Computed values

1. orthorhombic Co2TiZr2Si3 (Cmc21), (001) biaxial strain, ε = +1%: DFT-r2SCAN volume 15.0 Å³/atom
2. rhombohedral CB4Cl6O (R3m): MACE-MPA-0+D3(BJ) (machine-learned potential) (remark: doubtful: it relaxed to a cell whose proportions differ from the given one's by over 8%) volume 21.8 Å³/atom; vs experiment: volume 22.69 Å³/atom (292 K, diffraction)
3. SnC (P3m1): DFT-PBEsol volume 15.9 Å³/atom
4. rhombohedral BiKSTe (R3m): optPBE-vdW volume 32.6 Å³/atom
5. orthorhombic Mn2CaNP (Cmcm): DFT-PBEsol volume 12.4 Å³/atom
6. orthorhombic AuAg2Pt3Mg6Ba3 (Fmm2), (010) biaxial strain, ε = -1.5%: DFT-PBEsol volume 23.3 Å³/atom
7. tetragonal ZnPbSTe (I-4m2): DFT-HSE06 volume 26.2 Å³/atom
8. Fe2Co5Ni5 (C2/m), +0.5% biaxial strain in the (010) plane: DFT-PBEsol volume 10.6 Å³/atom
9. rhombohedral Al2Co4FeMo (R-3m): DFT-PBEsol volume 11.8 Å³/atom
10. tetragonal Au4CoRu4 (I4/mmm): HISS (remark: doubtful) volume 15.9 Å³/atom
11. Al2CuO4 spinel: MACE-MPA-0 (machine-learned potential) volume 9.7 Å³/atom; vs experiment: volume 9.40 Å³/atom (diffraction)
12. rhombohedral Fe3CdO4 (R-3m): DFT-PBEsol volume 10.4 Å³/atom
13. rhombohedral Sb4Se3 (R-3m): DFT-r2SCAN volume 29.6 Å³/atom
14. rhombohedral La5SeP4 (R-3m): DFT-PBEsol volume 26.9 Å³/atom
15. Fe2PtAl3 (P4/mmm), -2% uniaxial strain along [100]: PET-OMat-S (machine-learned potential) volume 12.6 Å³/atom
16. YScTi2V2Ir4 (C222), -4.5% biaxial strain in the (001) plane: HISS volume 17.1 Å³/atom
17. Hg3Zn3Se5Te (P3m1): SevenNet-l3i5 (machine-learned potential) volume 28.1 Å³/atom
18. trigonal Nb3Si5C8 (P3m1), +2.4% uniaxial deformation along [1-100]: SevenNet-0 (machine-learned potential) volume 11.8 Å³/atom
19. hexagonal Ni5Mo (P-62m), at 15 gigapascals: SevenNet-l3i5 (machine-learned potential) volume 10.8 Å³/atom
20. hexagonal Au3Nb4 (P6/mmm): DFT-PBEsol volume 17.4 Å³/atom
21. tetragonal SbSO (I4/mmm), at 2 gigapascals: DFT-PBEsol volume 16.6 Å³/atom
22. hexagonal Ge2Bi2Te5 (P-3m1), -0.8% biaxial strain in the (0001) plane: DFT (LDA) volume 29.5 Å³/atom
23. orthorhombic SnNi5 (Cmmm), (001) biaxial strain, ε = +3%: PET-OMat-S (machine-learned potential) volume 12.4 Å³/atom
24. rhombohedral Cd5SSeTe3 (R3m), R3m ordered phase, 29% dissimilar pairs: SevenNet-l3i5 (machine-learned potential) volume 32.9 Å³/atom